Simulation summary

trifluoramine (NF$_{3}$) [I$\bar{4}$3m], (110) surface
functional: r2SCAN+rVV10
remark: perhaps lowered by a distortion
surface energy: 0.05 J/m²

GeClF$_{2}$ [I4/mcm]
functional: r2SCAN+rVV10
net magnetic moment: 0.00 μB per atom

NiBe$_{2}$ [R3m]
functional: r2SCAN
net magnetic moment: 0.00 μB per atom

CoNiBe$_{2}$ [Fm$\bar{3}$m], spin-orbit: if heavy
functional: r2SCAN
resistivity at 300 K of a square wire 8 nm wide in r2SCAN, with any correction for spin-orbit coupling: 13.6 μΩ cm

Li2NiO2 [P-3m1]
functional: r2SCAN+U
volume: 8.3 Å³ per atom
experiment: Li2NiO2 (Immm): volume = 9.39 Å³/atom (diffraction)

KCdP3 [P212121], (101) surface
functional: r2SCAN
surface energy: 0.34 J/m²

FeCoPt [Imma]
functional: r2SCAN
largest atomic moment: 3.02 μB
magnetisation: 1.60 T
size of the spin polarisation at Fermi level: 59 %
lead of parallel spins over the best other order: 181 meV per magnetic atom

FeAl$_{2}$N$_{3}$(101) surface [I$\bar{4}$m2]
functional: r2SCAN
remark: may be polar
surface energy: 2.52 J/m²

beta-TiCu$_{3}$
functional: r2SCAN
net magnetic moment: 0.00 μB per atom

GaAlO$_{3}$ [Pna2$_{1}$]
functional: r2SCAN
shear modulus: 99 GPa
Young's modulus: 256 GPa

LiW$_{2}$O$_{4}$I$_{2}$Br$_{3}$ [P$\bar{1}$]
functional: r2SCAN+rVV10
net magnetic moment: 0.00 μB per atom

CaBeBCN [Fmmm]
functional: r2SCAN
formation energy: -0.78 eV per atom